Computed values

With GGA-PBE, we obtain for wurtzite AlN (P63mc, #186) (-1.5% uniaxial deformation along [11-20]) a volume per atom of 10.5 Å³/atom. Experimentally, unstrained AlN (P63mc) has a volume of 10.43 Å³/atom (diffraction).